crystal & symmetry & case & functional & remark & result & measured \\
\hline
B2 YRh & No. 221 & - & PET-OMAD-S (machine-learned potential) & - & compression modulus 110 GPa & - \\
hcp Sc & P63/mmc & -1.5% uniaxial strain along [0001] & DFT (r2SCAN) & - & e-ph resistivity at 300 K (I ∥ ab) 75.50 micro-ohm cm; c-axis ρ$_{e}$-ph at 300 K 31.34 micro-ohm cm; electron-phonon interaction constant lambda 0.593; electronic mean free path at T = 300 K 2.048 nm & unstrained Sc (P63/mmc): resistivity 70.9 μΩ cm (in the basal plane, 295 K, handbook value); unstrained Sc (hcp, P63/mmc): resistivity 30 μΩ cm (along c, 298 K) \\
AlB$_{3}$N$_{4}$ & No. 215 & - & hybrid DFT (HSE06) & - & calculated minimum direct energy gap 4.945 eV & - \\
Pd$_{2}$AuSbSn & No. 156 & - & PET-MAD-S 1.6 (machine-learned potential) & - & mean atomic volume 19.9 Å^3/atom & - \\
NbW$_{3}$ & No. 221 & lattice parameters set to NbIr$_{3}$ values & PET-OMAD-S (machine-learned potential) & - & elastic modulus C$_{11}$ 162.8 GPa; elastic modulus C$_{12}$ 499.7 GPa; elastic modulus C$_{44}$ -62.27 GPa & - \\
CdHgS$_{2}$ & No. 115 & - & DFT-PBEsol & - & mass density 6.223 g cm⁻³; mean nearest-neighbour (NN) spacing 2.532 Å; length of lattice vector a 4.151 Å; lattice constant c 5.841 Å; average nearest-neighbor distance at the 4-coordinate S site 2.538 Å & - \\
SiSn & R-3m & - & WC & - & density of states within about 0.2 eV of the Fermi energy 0.215 states/eV per atom; average electron speed at the Fermi level 4.593 10⁵ m/s & - \\
B$_{2}$PN & No. 115 & - & DFT-PBE & - & mean atomic volume 8.8 Å^3/atom & - \\
Mg$_{2}$Si & No. 225 & - & PET-MAD-S 1.6 (machine-learned potential) & - & mean atomic volume 21.1 Å^3/atom & volume 21.34 Å³/atom (diffraction) \\
TiCu & No. 156 & - & DFT (r2SCAN) & - & c-axis resistivity scaling figure of merit (ρ$_{0λ}$) 44.66 10⁻¹⁶ Ω m² & - \\
cubic cesium silver indium chloride & - & on the lattice of Cs2AgBiCl6 & DFT-PBEsol & doubtful & one-third of the trace of the high-frequency dielectric tensor 3.742; mean long-wavelength refractive index 1.934 & - \\
rock salt PbSe & - & - & hybrid DFT (HSE06) & - & calculated E$_{gap}$ 0.79 eV & band gap 0.26 eV (halite, 298 K) \\
GeC & No. 166 & (0001) plane strained biaxially by -2.4% & PBEsol on HSE06 bands + spin-orbit coupling & doubtful & out-of-plane electron mobility at 300 K under in-plane strain 762.0 cm²/(V s); direction-averaged hole drift mobility at 300 K 566.4 cm²/(V s); hole mobility at 300 K averaged over directions in the strained plane 798.6 cm²/(V s); hole mobility perpendicular to the strained plane at 300 K 101.9 cm²/(V s) & - \\
Cs$_{2}$NiF$_{6}$ & No. 225 & - & DFT-PBEsol & without LO-TO splitting & highest phonon wavenumber at q = 0 (without LO–TO splitting) 627 cm^-1 & - \\
TaNb$_{2}$CN$_{2}$ & No. 187 & - & SevenNet-l3i5 (machine-learned potential) & - & compression modulus 326 GPa & - \\
GeSSe & No. 156 & uniaxial strain ∥ [0001]: -1% & hybrid DFT (HSE06) & - & calculated E$_{gap}$ 0.68 eV & - \\
InGa$_{2}$PAs$_{2}$ & No. 119 & - & PET-OMat-S (machine-learned potential) & - & lowest q = 0 optical phonon frequency ν$_{opt}$ (minus sign if imaginary) 56.14 cm^-1 & - \\
beta-PdZn & No. 123 & - & DFT-PBEsol & - & elastic modulus C$_{13}$ 153.0 GPa; elastic modulus C$_{33}$ 190.4 GPa; elastic modulus C$_{44}$ 92.25 GPa; polycrystalline Poisson's ratio ν (Hill average) 0.344; polycrystalline longitudinal sound velocity 4.864 km s⁻¹; isotropic aggregate V$_{S}$ 2.369 km s⁻¹ & - \\
TlCu$_{2}$Se$_{2}$ & No. 139 & - & PET-OMAD-S (machine-learned potential) & - & Voigt–Reuss–Hill shear modulus 17.41 GPa; E$_{Hill}$ 46.18 GPa; elastic modulus C$_{11}$ 77.14 GPa; elastic modulus C$_{12}$ 33.45 GPa; elastic modulus C$_{13}$ 31.41 GPa; elastic modulus C$_{33}$ 56.69 GPa & - \\
Ag$_{2}$CuAl & No. 119 & - & DFT (r2SCAN) & - & mean atomic volume 15.1 Å^3/atom & - \\
BInN2 & I-42d & - & DFT (LDA) & - & electron effective mass 0.35 m_e & - \\
rhombohedral BaTiO$_{3}$ & - & at 7.5 gigapascals & DFT-PBEsol & without LO-TO splitting & highest phonon wavenumber at q = 0 (without LO–TO splitting) 508 cm^-1 & BaTiO3 (R3m) at ambient pressure: highest zone-centre phonon 522 cm⁻¹ (single crystal, Raman scattering) \\
Nb & Im-3m & at 12 GPa & EAM (force field) & - & mean atomic volume 17.0 Å^3/atom & Nb (Im-3m) at ambient pressure: volume 18.56 Å³/atom (diffraction) \\
CoCuAl2 & Fm-3m & - & DFT-PBEsol & - & length of lattice vector a 5.774 Å; mass density 6.089 g cm⁻³; mean nearest-neighbour (NN) spacing 2.500 Å & - \\